Simulation summary

compound & symmetry & observed & method & polycrystalline shear modulus G [GPa] & Young's modulus (isotropic average) [GPa] & ν$_{iso}$ & elastic tensor component C$_{11}$ [GPa] & elastic tensor component C$_{12}$ [GPa] & elastic tensor component C$_{13}$ [GPa] \\
\hline
AlScO$_{3}$ perovskite & - & shear modulus 140 GPa (perovskite, isotropic aggregate value) & PBE+D3 & 123 & 310 & 0.259 & 436 & 150 & 133 \\
rock-salt BaO & Fm-3m & shear modulus 36.7 GPa (rock salt, 280 K, adiabatic, Hill average of single-crystal constants, ultrasonic pulse), Poisson's ratio 0.297 (isotropic average of measured elastic constants), C11 126.14 GPa (rock salt, 298 K), C12 48.1 GPa (single crystal, 293 K, ultrasonic) & r²SCAN+rVV10 & 38.2 & 98.7 & 0.292 & 141 & 48.3 & 48.3 \\
rutile-type ZnF$_{2}$ & - & shear modulus 39.33 GPa (rutile, 298 K, Hill average of single-crystal constants, ultrasonic pulse), Poisson's ratio 0.334 (rutile, 296 K, Hill average from single-crystal elastic constants, ultrasonic pulse), C11 125.5 GPa, C12 91.8 GPa, C13 83 GPa & revPBE & 31.7 & 84.2 & 0.329 & 95.5 & 62.1 & 71.7 \\
Be$_{2}$C & Fm$\bar{3}$m & Young's modulus 313.81 GPa (293 K), Poisson's ratio 0.1 (ceramic, 298 K, hot pressed, 92% dense, 90-96% pure) & MS2 & 241 & 524 & 0.0881 & 601 & 18.0 & 18.0 \\
Sn$_{3}$Ce & Pm$\bar{3}$m & Young's modulus 69 GPa (nanoindentation), C11 81 GPa & PBE+D3 & 37.8 & 95.4 & 0.262 & 103 & 48.4 & 48.4 \\
B1 NaF & - & shear modulus 31 GPa (polycrystal, 298 K), Young's modulus 76.99 GPa (NaCl structure, polycrystal, 298 K, Voigt-Reuss-Hill average of single-crystal constants, from single-crystal elastic constants), Poisson's ratio 0.24 (cubic, 293 K, polycrystal average from single-crystal data), C11 96.3 GPa (single crystal, 300 K), C12 23.8 GPa (cubic, single crystal) & revPBE & 25.8 & 63.0 & 0.221 & 72.4 & 20.4 & 20.4 \\
B1 CsH & - & - & rev-vdW-DF2 & 7.35 & 17.7 & 0.207 & 27.0 & 1.7 & 1.7 \\
baryte (BaSO$_{4}$) & - & shear modulus 22.8 GPa (barite), Young's modulus 57.8 GPa (barite, polycrystal, natural massive barite), Poisson's ratio 0.32 (barite, isotropic polycrystalline average) & BEEF-vdW & 16.9 & 45.3 & 0.339 & 77.6 & 38.5 & 30.2 \\
Ca$_{4}$GdO$_{10}$B$_{3}$ & Cm & - & hybrid DFT (HSE06) & 45.2 & 119 & 0.310 & 172 & 65.5 & 79.5 \\
DyVO4 & I41/amd & C11 242 GPa, C12 50 GPa & vdW-DF-cx & 51.7 & 138 & 0.337 & 259 & 50.6 & 86.8 \\
portlandite (CaO$_{2}$H$_{2}$) & - & shear modulus 21.2 GPa (single crystal, Brillouin scattering), Young's modulus 38 GPa, Poisson's ratio 0.305, C11 102 GPa (portlandite, single crystal, Brillouin spectroscopy), C12 32.1 GPa (single crystal, Brillouin scattering), C13 8.9 GPa (single crystal, Brillouin scattering) & DFT (PBEsol) & 21.3 & 54.0 & 0.267 & 107 & 34.9 & 12.1 \\
NASICON-type RbTi$_{2}$P$_{3}$O$_{12}$ & - & - & revPBE+D3 & 56.0 & 144 & 0.285 & 155 & 61.1 & 97.9 \\